Computed values

When V6O13 in C2/m is calculated with HSE03, the magnetic moment per atom is 0.21 Bohr magnetons per atom.
We ran DFT-PBE on SnIrO4 in #65 (+3% biaxial strain in the (100) plane, other dimensions held) and found that its magnetic moment per atom is 0.10 Bohr magnetons per atom.
When Mn3Cu3GaO8 in C2/m is calculated with PBE+U, the magnetic moment per atom is 0.19 Bohr magnetons per atom.
When NiCoFe in #107 is calculated with DFT-PBEsol, the magnetic moment per atom is 1.69 Bohr magnetons per atom. In the lab, Fe0.3333Co0.3333Ni0.3333 (alloy, Fm-3m) shows a saturation moment per atom of 1.7 μB (5 K, SQUID magnetometry).